Calculated properties

We ran hybrid DFT (HSE06) on monoclinic strontium bismuth selenide (SrBiSe$_{3}$) (No. 12) and found that its calculated band gap is 1.55 eV.
We ran hybrid DFT (HSE06) on trigonal gold indium antimonide (Au$_{2}$In$_{2}$Sb) (No. 164) (uniaxial [11$\bar{2}$0] strain of -4.5%) and found that its calculated band gap is 0.00 eV.
When orthorhombic intermetallic Ni$_{5}$Tl (No. 65) is calculated with BLYP, the calculated band gap is 0.00 eV.
When BaPd2Al (Pmmn) is calculated with HSE12s+SOC, the calculated band gap is 0.00 eV.
We ran hybrid DFT (HSE06) on monoclinic ordered Ba$_{0.5}$Sr$_{0.5}$MoO$_{4}$ (No. 6) and found that its calculated band gap is 5.65 eV. In the lab, Ba0.5Sr0.5MoO4 (alloy, I41/a) shows a band gap of 4.71 eV (nanostructure, UV-visible absorption).
When InGaAl2N4 (P-42m) is calculated with hybrid DFT (HSE06), the calculated band gap is 3.13 eV.
We ran hybrid DFT (HSE06) on triclinic AgCuGa$_{2}$S$_{2}$Se$_{2}$ (No. 1) and found that its calculated band gap is 1.70 eV.
When BaAgBr3 (C2/m) is calculated with vdW-DF3-opt2, the calculated band gap is 2.63 eV.
When monoclinic intermetallic Y$_{4}$ZrNbZn$_{6}$ (No. 12) is calculated with DFT (r2SCAN), the calculated band gap is 0.00 eV.
When WSnPtS6 (Cm) is calculated with rVV10, the calculated band gap is 0.00 eV.
We ran rSCAN on cubic intermetallic AgYScAl (No. 216) (constrained to the MgYScAl lattice) and found that its calculated band gap is 0.00 eV.
We ran MN15 on CdZn3Te4 (Pmm2) and found that its calculated band gap is 2.78 eV.
When CdO (F-43m) (at 6 GPa) is calculated with WC, the calculated band gap is 0.00 eV. In experiments on CdO (rock-salt, Fm-3m) at ambient pressure, the band gap is 0.8 eV (298 K, indirect).
We ran PBE0 on tetragonal ordered Ga$_{2}$CS$_{0.5}$Se$_{0.5}$ (No. 82) (constrained to the Al$_{4}$C$_{2}$SSe lattice) and found that its calculated band gap is 2.85 eV.
We ran hybrid DFT (HSE06) on GaAl5N4P2 (P3m1) and found that its calculated band gap is 0.00 eV.
We ran hybrid DFT (HSE06) on tetragonal intermetallic NbCd$_{2}$Ag (No. 123) and found that its calculated band gap is 0.00 eV.
We ran r²SCAN+SOC on hexagonal intermetallic Y$_{5}$Mg (No. 187) (constrained to the Ca$_{5}$Mg lattice) and found that its calculated band gap is 0.00 eV.
When rhombohedral sodium manganese tin iodide (Na$_{2}$MnSnI$_{6}$) (No. 146) is calculated with B1WC, the calculated band gap is 2.62 eV.
We ran PBEsol+D3(BJ) on triclinic C$_{6}$H$_{4}$ClNO$_{2}$ (No. 1) (P = 1 GPa) and found that its calculated band gap is 3.04 eV.
When β-magnesium silver antimonide ((100)-plane biaxial strain: +2.25%) is calculated with SCAN+rVV10, the calculated band gap is 0.00 eV. Experiment gives unstrained MgAgSb (I-4c2) a band gap of 0.16 eV (estimate from experiment).
We ran WC on t-zirconia (uniaxial [100] strain of +2%) and found that its calculated band gap is 3.90 eV. Measurements on unstrained ZrO2 (tetragonal, P42/nmc) find a band gap of 5.8 eV.
When cubic ordered Ba$_{0.25}$Sr$_{0.75}$O (No. 221) is calculated with AM05, the calculated band gap is 2.46 eV.
We ran hybrid DFT (HSE06) on CuGe2Sb3 (Cm) and found that its calculated band gap is 0.00 eV.
When tetragonal intermetallic TiNbZn$_{2}$ (No. 123) (uniaxial ε_[100] = +2%, ε$_{⊥}$ = 0) is calculated with DFT-PBEsol, the calculated band gap is 0.00 eV.
When ScCoPdIn (F-43m) is calculated with r²SCAN+SOC, the calculated band gap is 0.00 eV.
We ran HSE03 on α-titanium ((10$\bar{1}$0)-plane biaxial strain: +0.5%) and found that its calculated band gap is 0.00 eV. In experiments on unstrained Ti (P63/mmc), the band gap is 0 eV (a metal, no gap).
When monoclinic Ag$_{2}$GeHgS$_{3}$Te (No. 8) is calculated with hybrid DFT (HSE06), the calculated band gap is 0.86 eV.
When Heusler GaNbNi$_{2}$ is calculated with DFT (LDA), the calculated band gap is 0.00 eV. Experimentally, GaNbNi2 (Fm-3m) has a band gap of 0 eV (Heusler, a metal, no gap).
When 27R-silicon carbide (uniaxial [1$\bar{1}$00] strain of +3%) is calculated with SOGGA, the calculated band gap is 1.57 eV. Measurements on unstrained SiC (6H, P63mc) find a band gap of 3.02 eV (298 K).
When AsSeCl (P3m1) (at 3 GPa) is calculated with rVV10, the calculated band gap is 0.86 eV.
We ran DD-r²SCANH on orthorhombic ZrGeO$_{4}$ (zirconium germanate) (No. 65) (biaxially strained by +1.6% in the (010) plane, cell otherwise fixed) and found that its calculated band gap is 3.56 eV.
We ran HSE06+D3 on cubic SnH$_{4}$ (stannane) (No. 217) and found that its calculated band gap is 6.99 eV.